* triclinic ordered Hf₀.₅Ti₀.₅O₂ (P1̄, No. 2): HSE06 E_f -3.40 eV/atom; vs experimental value: HfTiO4 (orthorhombic alpha-PbO2 type, disordered, Pbcn): formation enthalpy = -2034 kJ/mol (powder, 298 K, oxide-melt solution calorimetry with tabulated oxide enthalpies)
* tetragonal UOCl₄ (I4/m, No. 87): r2SCAN E_f -2.08 eV/atom
* trigonal GaTm₂SiSe₄ (P3̄m1, No. 164): r2SCAN E_f -1.46 eV/atom
* monoclinic IrScTe₄ (P2/m, No. 10): r2SCAN+D4 E_f -0.62 eV/atom
* Y2Se3 (Pnma): r2SCAN+rVV10 E_f -2.18 eV/atom
* orthorhombic AlLaSr₂O₅ (Ima2, No. 46): r2SCAN+rVV10 E_f -3.39 eV/atom
* rhombohedral Pd₂Ti₅C₄ (R3̄m, No. 166): r2SCAN E_f -0.87 eV/atom
* orthorhombic MnCaGeO₄ (Pnma, No. 62): r2SCAN+U E_f -2.42 eV/atom
* tetragonal Co₅MnNb₂B₂ (P4/mbm, No. 127): r2SCAN E_f -0.35 eV/atom
* trigonal Au₂LuCsSb₂ (P3̄m1, No. 164): r2SCAN E_f -0.75 eV/atom
* K4Ba5Pt4Zn4C12 (P-3m1), no spin: r2SCAN+rVV10 E_f -0.34 eV/atom
* rhombohedral ordered Ge₀.₈₇₅Si₀.₁₂₅ (R3m, No. 160): r2SCAN E_f 0.01 eV/atom
* cubic Ag₃F₂ (Im3̄m, No. 229): r2SCAN+rVV10 E_f -0.68 eV/atom
* siliceous ferrierite (silicon dioxide) (Immm, No. 71): r2SCAN+rVV10 E_f -3.01 eV/atom; vs experimental value: SiO2 (P3121): formation enthalpy = -910.9 kJ/mol (298 K, Kubaschewski thermochemical tables)
* tetragonal Ga₂Mn₆B (I4/mmm, No. 139): r2SCAN E_f -0.17 eV/atom
* Ti5Si (R32): r2SCAN E_f -0.30 eV/atom
* Nb3W2Si3C (P63/mcm): r2SCAN E_f -0.53 eV/atom
* α-aluminium fluoride: r2SCAN E_f -3.87 eV/atom; vs experimental value: formation enthalpy = -1504 kJ/mol, or -3.897 eV/atom (298 K)
* hexagonal GaSrSbO (P6₃mc, No. 186): r2SCAN+rVV10 E_f -1.67 eV/atom
* SiS2 (P-3c1): r2SCAN+D4 E_f -0.65 eV/atom; vs experimental value: SiS2 (Ibam): formation enthalpy = -250.6 kJ/mol (298 K)
* β-osmium tetraphosphide: r2SCAN E_f -0.47 eV/atom
* Cu29Se16 (P1): r2SCAN E_f -0.14 eV/atom
* SrAu2Al2 (P4/nmm): r2SCAN E_f -0.69 eV/atom
* monoclinic In₁₂BeHg₅Cu₁₂S₃₀ (Cm, No. 8): r2SCANh E_f -0.61 eV/atom
* tetragonal Mo₃Ce₂O₁₂ (P4̄2₁m, No. 113): r2SCAN E_f -2.69 eV/atom
* NiAlTe2 (P-3m1): r2SCAN+rVV10 E_f -0.26 eV/atom
* CsCuSiS3 (P21): r2SCAN+rVV10 E_f -0.91 eV/atom
* hexagonal Nb₂GaLiO₄ (P6₃/mmc, No. 194): r2SCAN E_f -2.32 eV/atom
* tetragonal CuAg₂SbSe₄ (I4̄2m, No. 121): r2SCAN+rVV10 E_f -0.13 eV/atom
* Pb2MgTeO6 (R-3): r2SCAN+rVV10 E_f -1.71 eV/atom
* K8Zr18N27 (P-3m1): r2SCAN E_f -1.54 eV/atom
* monoclinic ordered AgAlSe₀.₅S₁.₅ (C2, No. 5): HSE06 E_f -0.87 eV/atom